Calculated properties

VIr3 (I4/mmm) was studied in GGA-PBE, where its shear modulus equals 198.6 GPa and its Young's modulus equals 493 GPa. Within r2SCAN+rVV10, ScAlSe3 (R3m) is found to have a density of 4.20 g/cm³, an energy above competing phases of 28 meV/atom and a cohesive energy of 4.68 eV/atom. LiLuPb (P63mc) was studied in r2SCAN meta-GGA, where its net moment equals 0.0 μB/atom. Within r2SCAN meta-GGA, lithium sodium sulfate (I-4) is found to have a volume of 12 Å³/atom. Measurements on NaLiSO4 (P31c) find a volume of 11.83 Å³/atom (296 K, diffraction). Within r2SCAN meta-GGA, lithium lutetium fluoride (P4/nbm) is found to have a net moment of 0.0 μB/atom. Within HSE06 hybrid DFT, kesterite Cu2ZnSiS4 (I-4) is found to have a bulk modulus in HSE06 of 79 GPa, a shear modulus in HSE06 of 36 GPa and a Young's modulus in HSE06 of 94 GPa. SrAlSiH (P3m1) was studied in diffusion Monte Carlo on cohesion (with LDA's fixed nodes, against r2SCAN), where its correction by diffusion Monte Carlo to the cohesive energy equals -0.10 eV per atom. Within r2SCAN+U, CrSbO3 (Pnma) is found to have an energy of formation of -1.7 eV/atom. Within GGA-PBEsol, YAgS2 (R-3m) is found to have a net moment of 0.0 μB/atom. Within r2SCAN+rVV10, BeInI4 (P222) is found to have an energy of formation of -0.6 eV/atom. Within r2SCAN meta-GGA, Ni3PtAl4 (P4/mmm) is found to have a density of 8.01 g/cm³, an energy above competing phases of 37 meV/atom, a cohesive energy of 5.00 eV/atom and a states at Fermi level of 0.39 per eV per atom. Within r2SCAN meta-GGA, ZrNb2Fe3C (I41/amd) is found to have a largest atomic moment of 2.67 μB, a magnetisation of 0.69 T, a size of the spin polarisation at Fermi level of 11 % and a lead of parallel spins over the best other order of 184.2 meV per magnetic atom.